First-principles data

| Formula | Space group | System | measured | Functional | Result |
|---|---|---|---|---|---|
| Ti2NbZrN4 | Pmm2 | - | - | PET-OMat-S (machine-learned potential) | Hill shear modulus 124.3 GPa; Young's modulus (Voigt–Reuss–Hill average) 320.9 GPa; ν_VRH 0.291; longitudinal sound velocity v_l (polycrystalline) 7.998 km/s; polycrystalline shear wave velocity 4.340 km/s; Debye temperature from elastic constants 657.0 K |
| SrSiO3 | Pm-3m | -1.6% uniaxial strain along [110] | - | PET-MAD-S 1.6 (machine-learned potential) | ΔE vs. the undeformed cell 3.331 meV atom⁻¹; tension-positive uniaxial stress -6.859 GPa |
| zircon VLuO4 | - | - | band gap = 3.87 eV (luminescence excitation spectra) | hybrid DFT (HSE06) | theoretical energy gap 4.59 eV |
| YScGe2O7 | C2 | - | - | hybrid DFT (HSE06) | theoretical direct band gap 5.946 eV |